Calculated properties

Calculations on the Ti_Y defect (site 1 of 2) in YLa3O6 (space group #148) (1 in 4) with hybrid DFT (HSE06) yield a calculated maximum bandgap in the neighbourhood of the Fermi energy of 3.274 eV, a calculated energy gap between occupied and unoccupied states of 2.156 eV, a total spin moment ms of the cell of 1 μ_B and a maximum spin magnetic moment on a single atom of 0.844 μ_B. Calculations on ordered Sn0.125Ge0.125Si0.75 (space group #156) with hybrid DFT (HSE06) yield a calculated maximum bandgap in the neighbourhood of the Fermi energy of 0.437 eV and a calculated energy gap between occupied and unoccupied states of 0.437 eV. Calculations on Zn2CaRb2Se4 (space group #12) with DFT-PBEsol yield a calculated maximum bandgap in the neighbourhood of the Fermi energy of 1.765 eV and a calculated energy gap between occupied and unoccupied states of 1.765 eV. Calculations on the Cu_i^{0} defect in ordered Cd0.75Zn0.25S (space group #6) (32-atom cell) with r²SCAN+SOC yield a calculated maximum bandgap in the neighbourhood of the Fermi energy of 1.283 eV and a calculated energy gap between occupied and unoccupied states of 0.000 eV. With PBE0, we obtain for the Re_Zn defect in pyrite-type ZnO2 (1 in 8) (remark: doubtful) a calculated maximum bandgap in the neighbourhood of the Fermi energy of 0.865 eV and a calculated energy gap between occupied and unoccupied states of 0.000 eV. In the lab, ZnO2 (Pa-3) shows a band gap of 4.6 eV (nanostructure, optical absorption). Calculations on B substituting for Si in Cu2ZnSiSe2Te2 (space group C2) (1 in 4) with hybrid DFT (HSE06) (remark: doubtful: the k-mesh, or the interpolation on it, may be too coarse) yield a calculated maximum bandgap in the neighbourhood of the Fermi energy of 1.339 eV. Calculations on Sb substituting for Cu in 2H-YCuO2 (space group P63/mmc) (1 in 8) with hybrid DFT (HSE06) (remark: doubtful) yield a calculated maximum bandgap in the neighbourhood of the Fermi energy of 1.659 eV, a calculated energy gap between occupied and unoccupied states of 0.000 eV, a total spin moment ms of the cell of 0.500 μ_B and a maximum spin magnetic moment on a single atom of 0.211 μ_B. As measured, undoped YCuO2 (phase not stated) has an optical gap of 3.5 eV. Calculations on 2H-NiBaO3 (space group #194) with hybrid DFT (HSE06) yield a calculated maximum bandgap in the neighbourhood of the Fermi energy of 3.147 eV and a calculated energy gap between occupied and unoccupied states of 3.147 eV.